Calculated properties

Task: estimate the r2SCAN result for matlockite-type strontium fluorobromide in P4/nmm, #129.
Answer: electronic part of the relative permittivity at the r²SCAN level 3.03

Task: estimate the r2SCAN result for aluminium phosphate in C2, #5.
Answer: electronic part of the relative permittivity at the r²SCAN level 1.66
Experimentally, AlPO4 (P3221) has an electronic permittivity of 2.32 (in the basal plane, optical value quoted from Weber's handbook).

Task: estimate the r2SCAN result for Cl1 F2 Y1 in Cmcm, #63.
Answer: electronic part of the relative permittivity at the r²SCAN level 3.01

Q: What does r2SCAN give for Ag1 B2 Cu1 S4 in I-4, #82?
A: The electronic part of the relative permittivity at the r²SCAN level is 7.52.

Q: What does r2SCAN give for Ba3PtI4 in P63/m?
A: The electronic part of the relative permittivity at the r²SCAN level is 6.65.

Task: estimate the r2SCAN result for LuBr3 in R-3.
Answer: electronic part of the relative permittivity at the r²SCAN level 3.47

Task: estimate the r2SCAN result for MgInGaTe4 in I-4.
Answer: electronic part of the relative permittivity at the r²SCAN level 7.42

Task: estimate the r2SCAN result for rock-salt strontium sulphide in Fm-3m, #225.
Answer: electronic part of the relative permittivity at the r²SCAN level 4.27
When it is measured, the electronic permittivity is 4.4 (rock-salt).

Task: estimate the r2SCAN result for Ca1 Cs2 F6 Mg1 in Fm-3m, #225.
Answer: electronic part of the relative permittivity at the r²SCAN level 2.35

Task: estimate the r2SCAN result for rhombohedral cesium germanium trichloride in R3m, #160.
Answer: electronic part of the relative permittivity at the r²SCAN level 3.71

Q: What does r2SCAN give for K3HS in P21/m?
A: The electronic part of the relative permittivity at the r²SCAN level is 2.88.

Q: What does r2SCAN give for Si(OH)4 in I41/a?
A: The electronic part of the relative permittivity at the r²SCAN level is 2.07.

Task: estimate the r2SCAN result for C2 Cs1 Cu1 in P4$_2$/mmc, #131.
Answer: electronic part of the relative permittivity at the r²SCAN level 3.53

Q: What does r2SCAN give for bismuth metasilicate in Cmc2$_1$, #36?
A: The electronic part of the relative permittivity at the r²SCAN level is 4.55.

Task: estimate the r2SCAN result for SrBiO2I in Cmcm.
Answer: electronic part of the relative permittivity at the r²SCAN level 4.55

Q: What does r2SCAN give for Ga1 Hf1 S3 in P3m1, #156?
A: The electronic part of the relative permittivity at the r²SCAN level is 6.85.

Task: estimate the r2SCAN result for NaSbF6 in R-3.
Answer: electronic part of the relative permittivity at the r²SCAN level 1.86

Task: estimate the r2SCAN result for B1 strontia.
Answer: electronic part of the relative permittivity at the r²SCAN level 3.52
Experimentally, it has an electronic permittivity of 3.46.

Task: estimate the r2SCAN result for Ba1 Cl3 Fr1 in I4/mcm, #140.
Answer: electronic part of the relative permittivity at the r²SCAN level 2.53

Q: What does r2SCAN give for Cs2Al2O(AsO4)2 in P-1?
A: The electronic part of the relative permittivity at the r²SCAN level is 2.53.

Task: estimate the r2SCAN result for B1 H1 O4 Zn2 in P2$_1$, #4.
Answer: electronic part of the relative permittivity at the r²SCAN level 2.72

Task: estimate the r2SCAN result for Rb1 S2 Y1 in R3m, #160.
Answer: electronic part of the relative permittivity at the r²SCAN level 4.38

Task: estimate the r2SCAN result for Cl1 F1 K2 in R-3m, #166.
Answer: electronic part of the relative permittivity at the r²SCAN level 2.18

Q: What does r2SCAN give for Cl2 Hf1 N2 Ti1 in P2$_1$/m, #11?
A: The electronic part of the relative permittivity at the r²SCAN level is 5.81.